First-principles data

Task: estimate the HSE06 result for Zn2NF in I41/amd (remark: doubtful: it includes the strain energy of another functional's geometry).
Answer: formation energy -0.85 eV per atom

Task: estimate the r2SCAN+D3(BJ) result for ScSb3STe5 in Pm.
Answer: formation energy -0.52 eV per atom

Task: estimate the mBEEF result for AgRh2Ru in P4/mmm.
Answer: density of states within about 0.2 eV of the Fermi level 0.849 states/eV per atom and mean Fermi velocity 4.862 10⁵ m/s

Q: What does HSE06 give for As4In2MgSn in I-42m?
A: The lattice constant a is 6.101 Å, the lattice constant c is 12.07 Å, the density is 4.971 g/cm³, the mean distance to the nearest neighbour is 2.625 Å, the shortest distance from Sn to its first shell of neighbours is 2.617 Å and the longest distance from Sn to its first shell of neighbours is 2.617 Å.

Q: What does HISS give for Co2NiAl3 in P4/mmm?
A: The density of states within about 0.4 eV of the Fermi level is 0.216 states/eV per atom.

Q: What does HSE06 give for MgPbS2 in R-3m?
A: The calculated smallest direct gap is 2.017 eV.

Task: estimate the PBEsol result for NaIrTe2 in R3m (remark: without LO-TO splitting).
Answer: highest zone-center phonon 186 cm⁻¹

Q: What does MACE-MPA-0 (machine-learned potential) give for Bi2MgNa2Sr in P-4m2 (remark: without LO-TO splitting)?
A: The highest zone-center phonon is 174 cm⁻¹.

Q: What does PBEsol give for AuPd2 in Immm (in the unit cell of AuAg2)?
A: The calculated band gap is 0.00 eV.

Q: What does r2SCAN+SOC give for GaLaRh in Amm2?
A: The density of states within about 0.4 eV of the Fermi level is 0.662 states/eV per atom.

Task: estimate the r²SCAN result for Cu2NiP4PtSr4 in Imm2 ((001) in-plane biaxial strain of -2%).
Answer: lowest optical phonon at the zone centre (negative if imaginary) 81.85 cm⁻¹

Task: estimate the PBEsol result for Mo4NbSi in Amm2 (+2% uniaxial deformation along [001]).
Answer: density of states within about 0.2 eV of the Fermi level 0.808 states/eV per atom, energy relative to the unstrained cell 4.085 meV/atom and uniaxial stress, positive in tension 4.365 GPa

Q: What does ωB97X give for WMoO6 in R3m (-1% uniaxial strain along [0001])?
A: The calculated band gap is 8.74 eV.

Task: estimate the PET-OMat-S (machine-learned potential) result for Ru4GeSi3 in R3 (at 2 GPa).
Answer: volume 13.5 Å³ per atom

Task: estimate the PBEsol result for TaTiW3 in I4mm.
Answer: elastic constant C33 351.2 GPa, elastic constant C44 73.39 GPa, Drude plasma energy (mean over directions) 6.707 eV, Drude plasma energy (in the basal plane) 7.223 eV, resistivity times mean free path, ρλ (mean over directions) 6.582 10⁻¹⁶ Ω m² and resistivity times mean free path, ρλ (in the basal plane) 5.638 10⁻¹⁶ Ω m²

Q: What does PET-OMat-S (machine-learned potential) give for CoFeMn6Ni4 in I4/mmm?
A: The bulk modulus is 164 GPa.

Q: What does HSE06 give for strontium aluminate in P2_1/m (remark: doubtful)?
A: The hole mass (harmonic mean over directions) is 1.004 m_e.

Task: estimate the SCAN+rVV10 result for zinc diphosphide in Pna2_1.
Answer: volume 19.3 Å³ per atom
In the lab, ZnP2 (P43212) shows a volume of 19.82 Å³/atom (diffraction).

Task: estimate the PET-OMat-S (machine-learned potential) result for AgNi in Pm-3m.
Answer: volume 14.1 Å³ per atom

Task: estimate the r²SCAN result for Mo3Nb2Ta4 in P-3m1 (in the unit cell of Nb2W4Mo3).
Answer: mean distance to the nearest neighbour 2.723 Å and mean distance from the Ta site to its 8 nearest neighbours 2.770 Å

Task: estimate the HSE06 result for MgTe2Zn in P-4m2.
Answer: calculated band gap 2.61 eV

Task: estimate the PBEsol result for BaLi2Te2 in P-3m1.
Answer: elastic Debye temperature 209.1 K

Task: estimate the LDA result for IrB in Cmcm.
Answer: calculated band gap 0.00 eV

Task: estimate the r2SCAN-L result for BaK2MoO8W in R3m (remark: doubtful).
Answer: electron effective mass 5.57 electron masses

Task: estimate the rigid-ion Morse (force field) result for rhombohedral tricalcium silicate (-0.5% uniaxial deformation along [0001]).
Answer: energy relative to the unstrained cell 0.138 meV/atom and uniaxial stress, positive in tension -0.630 GPa

Task: estimate the r2SCAN+D3(BJ) result for TlHSe in P-1 (remark: doubtful).
Answer: lowest optical phonon at the zone centre (negative if imaginary) 25.93 cm⁻¹

Task: estimate the PBEsol result for HfK2Se4Sn in P2/m (sheared by +1.12% between the [100] and [010] axes).
Answer: calculated band gap 0.00 eV

Q: What does TM give for BiScZr in I4/mmm?
A: The formation energy is -0.56 eV per atom.

Q: What does HISS give for MoSi2W in Imm2?
A: The density of states within about 0.2 eV of the Fermi level is 0.279 states/eV per atom and the mean Fermi velocity is 5.198 10⁵ m/s.

Task: estimate the PBEsol result for HgGa2Se2 in R-3m.
Answer: hole mass (harmonic mean over directions) 0.231 m_e, shear modulus (Hill average) 11.17 GPa, Young's modulus (Hill average) 28.50 GPa, elastic constant C11 69.66 GPa and elastic constant C12 18.20 GPa

Task: estimate the HSE06 result for indium niobate in P2/c.
Answer: lowest optical phonon at the zone centre (negative if imaginary) 119.1 cm⁻¹

Task: estimate the r²SCAN result for MoIr2Zn in P4/mmm.
Answer: density of states within about 0.2 eV of the Fermi level 0.487 states/eV per atom and mean Fermi velocity 6.568 10⁵ m/s